Computed values

Formula; Symmetry; Theory; Atomic volume [Å^3/atom]; experiment
Ba1 I4 Tl2; I4/mmm; r²SCAN+rVV10; 40.9; -
LiBH4; I-4; r²SCAN; 8.4; -
Hg2Te3O8; C2/c; HSE; 18.6; -
Ca1 I2 In1 Te1; P3̄m1; r²SCAN+rVV10; 38.3; -
As1 Ge1 S1; C2/m; r²SCAN+D4; 24.3; -
As1 Sb1 Th1; I4/mmm; r²SCAN+rVV10; 26.5; -
Al1 Au1 S2; R3̄m; r²SCAN+D4; 19.1; -
Cl3 In1 Sn1; R3̄; r²SCAN+rVV10; 30.3; -
Au1 K1 O2; Pmmm; r²SCAN+rVV10; 15.4; volume 15.75 Å³/atom (diffraction)
Na2HgTiO4; P2/c; r²SCAN; 12.4; -
Mg5Ga3; C2/m; r²SCAN; 19.9; -
Ca1 P2 S6 Sn1; Pc; r²SCAN+rVV10; 22.2; -